DFT results

Zr3Mn4Ge4 in Immm, no. 71 by r²SCAN -> volume 17 Å³ per atom
plutonium oxyfluoride in P4/nmm, no. 129 by r²SCAN+U -> volume 15 Å³ per atom
NiSi2 in Cmce by r²SCAN -> volume 13 Å³ per atom; vs lab value: NiSi2 (Fm-3m): volume 13.17 Å³/atom (diffraction)
ZnCrP2O7 in P-1, no. 2 by r²SCAN+U -> volume 12 Å³ per atom
MnRhZn2 in Fm-3m, no. 225 by r²SCAN -> volume 14 Å³ per atom
Sr4PtAg in C2/c, no. 15 by r²SCAN -> volume 39 Å³ per atom
Co3As in Cmcm, no. 63 by r²SCAN -> volume 12 Å³ per atom
PdVSe5 in Cmcm, no. 63 by r²SCAN+rVV10 -> volume 21 Å³ per atom
Rb2MnVF6 in Fm-3m, no. 225 by r²SCAN+U -> volume 15 Å³ per atom
Y3Cu2Al4 in C2/m by r²SCAN -> volume 20 Å³ per atom
MnPt5Ge in P4/mmm, no. 123 by r²SCAN -> volume 16 Å³ per atom
Ti4ZnSn in Pmmn, no. 59 by r²SCAN -> volume 17 Å³ per atom
Cu2AsF6 in C2/c, no. 15 by r²SCAN+rVV10 -> volume 13 Å³ per atom
BaCaAu2In2 in P-3m1, no. 164 by r²SCAN -> volume 28 Å³ per atom
CaCd2 in P63/mmc by r²SCAN -> volume 25 Å³ per atom
Ba7Al4Sn9 in Fmm2, no. 42 by r²SCAN -> volume 34 Å³ per atom